Experiment gives Ag2GeS3 (Cmc21) a volume of 22.06 Å³/atom (diffraction).
Task: estimate the DFT-r2SCAN result for Ag2GeS3 (Cc, No. 9).
Answer: volume per atom 22 Å³/atom

Task: estimate the r2SCAN+rVV10 result for Ag2SiTe3 (Cmc21).
Answer: volume per atom 30 Å³/atom

Experimentally, Hg2TeO3 (Pma2) has a volume of 19.69 Å³/atom (diffraction).
Task: estimate the r2SCAN+rVV10 result for Hg2TeO3 (Pma2).
Answer: volume per atom 19 Å³/atom

Task: estimate the r2SCAN+rVV10 result for SrV2F12 (P-4m2, No. 115).
Answer: volume per atom 15 Å³/atom

Experimentally, Mg5Si2O8F2 (P21/c) has a volume of 10.29 Å³/atom (296 K, diffraction).
Q: What does DFT-r2SCAN give for chondrodite (Mg5Si2O8F2)?
A: The volume per atom is 10 Å³/atom.

Task: estimate the DFT-r2SCAN result for BaLaAlO4 (P212121, No. 19).
Answer: volume per atom 15 Å³/atom

Experimentally, Ca3Al2O6 (Pm-3m) has a volume of 13.43 Å³/atom (diffraction).
Task: estimate the DFT-r2SCAN result for tricalcium aluminate (Ca3Al2O6) (I4/mmm, No. 139).
Answer: volume per atom 11 Å³/atom

Q: What does r2SCAN+U+rVV10 give for MnSn2F6 (C2/c, No. 15)?
A: The volume per atom is 17 Å³/atom.

Q: What does DFT-r2SCAN give for europium hydride bromide (EuHBr) (P4/nmm, No. 129)?
A: The volume per atom is 21 Å³/atom.

Experimentally, Ba3P4O13 (P-1) has a volume of 15.02 Å³/atom (293 K, diffraction).
Task: estimate the DFT-r2SCAN result for barium tetraphosphate (Ba3P4O13) (P-1, No. 2).
Answer: volume per atom 15 Å³/atom

Q: What does r2SCAN+rVV10 give for cesium magnesium bromide (CsMgBr3) (P63/mmc, No. 194)?
A: The volume per atom is 32 Å³/atom.

Task: estimate the DFT-r2SCAN result for V2CAs (P63/mmc).
Answer: volume per atom 12 Å³/atom